Sn2GeSe6 [P-31m], two-dimensional (2D) nanosheet, 3-layer-thick film; LDA; electron affinity 5.75 eV
SnGeS2Se2 [Pm], two-dimensional (2D) nanosheet, layer count 1; SCAN (remark: doubtful); electron affinity 5.81 eV
Cd2PCl, (11-20)-oriented film, thickness ≈ 9 Å, indices referred to the ordered cell; HSE06@PBE; electron affinity 4.13 eV
ordered Ge0.5Si0.5O2 [C2221], (110) slab, 15.2 Å thick layer; RPBE; electron affinity 3.61 eV
α-CsCl [Pm-3m], (110) slab, 8.4 Å thick layer; r2SCAN; electron affinity 0.59 eV
Ga2AlPAs2 [P3m1], (11-20) surface, 8.0 Å film; PBE0@PBE; electron affinity 3.50 eV
ordered Zr0.5Ti0.5O2 [P2/c], (001) slab, 10.3 Å thick layer; HSEsol; electron affinity 3.50 eV
NaBiS2 [R-3m], (11-20) surface, 6.0 Å film; PBEsol; electron affinity 4.03 eV
trirutile-type Li2TiF6, (001) slab, 4.5 Å thick layer; PBE; electron affinity 3.81 eV
Mg2CdZnO4 [P3m1], (11-20) slab, 5.0 Å thick layer; PBE; electron affinity 3.88 eV
2H-AlN, (10-10) slab, 8.1 Å thick layer; HSE06@PBE; electron affinity 2.77 eV [measured: AlN (wurtzite, P63mc): electron affinity 1.9 eV (298 K)]
Li2O [Fm-3m], (110) surface, 8.2 Å film; PBE+D3(BJ); electron affinity 1.14 eV
Ga2AlP2Sb, (11-20)-oriented film, around 8 Å in thickness, indices relative to the ordered structure's axes, outermost Sb exchanged for As; TPSS; electron affinity 4.15 eV
ZnO [P42/mnm], (100) surface, 8.3 Å film; WC; electron affinity 4.09 eV [measured: ZnO (P63mc): electron affinity 4.17 eV]
GeSnPCl [R3m], (11-20) slab, 3.9 Å thick layer; PBEsol; electron affinity 3.88 eV
CsO3Cl [Pmn21], (100) slab, 6.6 Å thick layer; PBE; electron affinity 1.12 eV
Y2Sc2InN5 [I4/mmm], (110) surface, 9.5 Å film; PBE; electron affinity 2.98 eV
InAlS3 [Cm], two-dimensional (2D) nanosheet, 2-layer-thick film; r2SCAN+D4 (remark: doubtful); electron affinity 5.38 eV
ordered Hf0.5Zr0.5Se3, two-dimensional (2D) nanosheet; WC (remark: doubtful); electron affinity 5.06 eV
AgP2BiSe6 [R-3], two-dimensional (2D) nanosheet, 2-layer-thick film; HSE06@PBE; electron affinity 3.72 eV
rutile-type SiO2, (100) slab, 18.9 Å thick layer; AM05; electron affinity 3.94 eV [measured: SiO2 (amorphous): electron affinity 0.9 eV (300 K, approximate)]
Sb2Te3 [R-3m], two-dimensional (2D) nanosheet, 2-layer-thick film; HSE06; electron affinity 4.26 eV
Sr2ZrTiO6 [I4/m], (100) slab, 8.3 Å thick layer; LDA+U; electron affinity 2.75 eV
zinc-blende GaP [F-43m], (110) surface, 17.5 Å film; r2SCAN; electron affinity 4.19 eV [measured: electron affinity 3.74 eV ((110) face, photoemission ionisation energy less the band gap)]
Si2CGe [P3m1], (11-20) slab, 6.9 Å thick layer; LDA; electron affinity 4.38 eV
Na4ZnCdS4 [I222], (001) slab, 16.3 Å thick layer; LDA; electron affinity 3.05 eV
Sb2SSeTe [R3m], sheet, 1 layer; PBE+D2 (remark: doubtful); electron affinity 4.89 eV
wurtzite SiC, (10-10) slab, H-terminated 13.4 Å slab; HSE06@PBE; electron affinity 1.91 eV
CdPb2Br6, two-dimensional (2D) nanosheet; SCAN; electron affinity 3.88 eV
ordered GaTe0.5Se0.5 [R3m], two-dimensional (2D) nanosheet, 2-layer-thick film; LDA (remark: doubtful); electron affinity 4.26 eV
BaAu2PbO4 [C2/m], (010) slab, 3.8 Å thick layer; PBE; electron affinity 4.88 eV
SnGe2SeTe2 [Cm], (010) surface, 6.3 Å film; PBEsol; electron affinity 4.27 eV